Within vdW-DF3-opt2, rhombohedral BaTiO3 (R3m) (+1.5% uniaxial strain along [11-20], other dimensions held) is found to have a calculated smallest direct gap of 2.783 eV. As measured, unstrained BaTiO3 (tetragonal, P4mm) has a smallest direct gap of 3.13 eV (single crystal, 298 K, from k^2 extrapolation, optical absorption edge).
HfSn2SiO8 (Cmm2) was studied in r²SCAN, where its volume equals 11 Å³ per atom.
VTiS4 (P2/m) was studied in HSE06+D3(BJ), where its density of states within about 0.2 eV of the Fermi level equals 0.081 states/eV per atom, its spin polarisation near the Fermi level equals 61.75 % and its largest spin moment on one atom equals 1.070 μB.
Na2SnGeTe4 (Fmm2) was studied in MACE-MPA-0 (machine-learned potential), where its energy of formation equals -0.4 eV per atom.
LaKO2 (R-3m) (external pressure of 5 GPa) was studied in LDA, where its calculated band gap equals 3.3 eV.
Within vdW-DF3-opt1, Al3InN2As2 (P3m1) is found to have a volume of 18 Å³ per atom.
cubic zirconia (Fm-3m) was studied in PBEsol, where its mean electronic relative permittivity equals 5.848, its long-wavelength refractive index (mean over directions) equals 2.418 and its birefringence (extraordinary less ordinary index) equals 0.000. In the lab, ZrO2 (Fm-3m) shows an electronic permittivity of 4.8 (cubic) and a refractive index of 2.15 (cubic, probably yttria-stabilised). In the lab, ZrO2 (baddeleyite, P21/c) shows a size of the birefringence of 0.07 (single crystal, at 589 nm).
Within DD-r2SCANH+SOC, NbK3S4 (I-43m) is found to have a calculated band gap of 4.1 eV.
Within r²SCAN, YInO2 (R-3m) is found to have a lowest optical phonon at the zone centre (negative if imaginary) of 66.22 cm⁻¹.
Within PET-MAD-S 1.6 (machine-learned potential), W4Nb3Mo (Cm) (-0.75% biaxial strain in the (001) plane) is found to have a volume of 17 Å³ per atom.
Within r²SCAN, NaCdIrH6 (F-43m) (at 2.5 GPa) (remark: without LO-TO splitting) is found to have a top optical phonon of 2158 cm⁻¹.
B1 indium nitride (uniaxial [111] strain of +0.5%) was studied in HSE06, where its lattice constant a equals 4.643 Å, its density equals 8.548 g/cm³, its mean distance to the nearest neighbour equals 2.322 Å, its shortest distance from N to its first shell of neighbours equals 2.322 Å, its longest distance from N to its first shell of neighbours equals 2.322 Å and its mean transverse strain equals -0.102 %. In experiments on unstrained InN (wurtzite, P63mc), the density is 6810 kg/m³ (300 K).
SnTi2 (I4/mmm) was studied in LDA, where its density of states within about 0.2 eV of the Fermi level equals 1.079 states/eV per atom and its mean Fermi velocity equals 1.869 10⁵ m/s.
Within r²SCAN, InHgRbF6 (P312) is found to have an energy of formation of -2.5 eV per atom.
CoZn6MnN2 (I4/mmm) was studied in LDA (remark: doubtful), where its net moment equals 0.1 μB per atom.
Within HSE06, GaIn2Zr (I4/mmm) (external pressure of 1 GPa) is found to have a volume of 20 Å³ per atom.
RuIr2MnV2 (I4mm) was studied in HSE06 (remark: doubtful), where its energy of formation equals -0.5 eV per atom.
Within BLYP, Mg2Sn3S3Se2 (R-3m) is found to have a volume of 25 Å³ per atom.
W2VC3 (Cm) was studied in optPBE-vdW, where its density of states within about 0.2 eV of the Fermi level equals 0.584 states/eV per atom.
r-BN (R3m) (-2% uniaxial strain along [11-20]) was studied in LDA, where its volume equals 8 Å³ per atom. In experiments on unstrained BN (F-43m), the volume is 5.91 Å³/atom (diffraction).
Ga2Zn2LaBa (P-3m1) was studied in HSE06, where its bulk modulus equals 44 GPa.
Within r²SCAN, Ga3AlRu6W2 (I4mm) is found to have a volume of 14 Å³ per atom.
CsNaIn2O2 (Cm) was studied in r²SCAN, where its mean electron mass equals 0.47 electron masses.
TlInCl4Br2 (P1) was studied in vdW-DF-cx, where its volume equals 29 Å³ per atom.
Within r²SCAN, MgHgSi2P4 (I-4) is found to have an energy of formation of -0.3 eV per atom.
Within BEEF-vdW, LaScPt2 (Amm2) is found to have a density of states within about 0.2 eV of the Fermi level of 0.741 states/eV per atom and a mean Fermi velocity of 3.779 10⁵ m/s.
InIrY2 (P4/mmm) was studied in PET-OMAD-S (machine-learned potential) (remark: without LO-TO splitting), where its top optical phonon equals 178 cm⁻¹.
Within r²SCAN, La6Sb2Se3S (C2) is found to have a lowest optical phonon at the zone centre (negative if imaginary) of 69.32 cm⁻¹.
BiCoS (Pmn2_1) was studied in HSE06 (remark: doubtful), where its calculated smallest direct gap equals 0.536 eV.
CaNiSi2 (C2/m) was studied in HSE06, where its density of states within about 0.4 eV of the Fermi level equals 0.240 states/eV per atom and its highest zone-centre vibration of the computed cell equals 373.1 cm⁻¹.
Within PBEsol, SnInAu (P6_3mc) is found to have a bulk modulus of 67 GPa.
Within DD-RSH-CAM, VTaY2O8 (I-4m2) is found to have a calculated band gap of 6.6 eV.